Calculated properties

DFT-r2SCAN gives sodalite-type Sr4Al6O12Se (remark: without LO-TO splitting) a top zone-centre optical mode of 937 cm^-1.

B3LYP predicts that LaAgO2 [R-3m] (remark: without LO-TO splitting) has a top zone-centre optical mode of 557 cm^-1.

DFT-HSE06 gives Ba3Mo2O9 [R-3c] (remark: without LO-TO splitting) a top zone-centre optical mode of 877 cm^-1.

DFT-r2SCAN gives Hf3ZrO8 [P-1] (remark: without LO-TO splitting) a top zone-centre optical mode of 765 cm^-1.

DFT-r2SCAN gives Ba2CrNbO6 [P63/mmc] (remark: without LO-TO splitting) a top zone-centre optical mode of 799 cm^-1.

r2SCAN+U predicts that zircon-type YCrO4 (remark: without LO-TO splitting) has a top zone-centre optical mode of 895 cm^-1. In experiments on it, the highest zone-centre phonon is 863.1 cm⁻¹ (powder, Raman).

r2SCAN+rVV10 predicts that B6As [R-3m] (remark: without LO-TO splitting) has a top zone-centre optical mode of 1026 cm^-1.

DFT-r2SCAN predicts that ZrNbO4F [P2221] (remark: without LO-TO splitting) has a top zone-centre optical mode of 894 cm^-1.

DFT-r2SCAN predicts that ErNbO4 [C2/c] (remark: without LO-TO splitting) has a top zone-centre optical mode of 814 cm^-1.

DFT-HSE06 gives HfSiO4 [I41/amd] (remark: without LO-TO splitting) a top zone-centre optical mode of 1030 cm^-1. Experimentally, it has a highest zone-centre phonon of 1018 cm⁻¹ (Raman spectroscopy).

DFT-r2SCAN gives Ga2SnO4 [Ama2] (remark: without LO-TO splitting) a top zone-centre optical mode of 798 cm^-1.

r2SCAN+D4 gives SbB15Se16 [Cm] (remark: without LO-TO splitting) a top zone-centre optical mode of 1025 cm^-1.

DFT-r2SCAN predicts that Zr3SnO8 [P1] (remark: without LO-TO splitting) has a top zone-centre optical mode of 752 cm^-1.

DFT-HSE06 gives double perovskite La2MgTiO6 (remark: without LO-TO splitting) a top zone-centre optical mode of 721 cm^-1. Experiment gives La2MgTiO6 (P21/c) a highest zone-centre phonon of 722.2 cm⁻¹ (powder, Raman).

DFT-r2SCAN gives Ba3SiO5 [I4/mcm] (remark: without LO-TO splitting) a top zone-centre optical mode of 899 cm^-1.

DFT-r2SCAN predicts that LaNbO4 [I41/a] (remark: without LO-TO splitting) has a top zone-centre optical mode of 807 cm^-1. In the lab, LaNbO4 (monoclinic fergusonite, C2/c) shows a highest zone-centre phonon of 803.4 cm⁻¹ (powder, 300 K, Raman spectroscopy).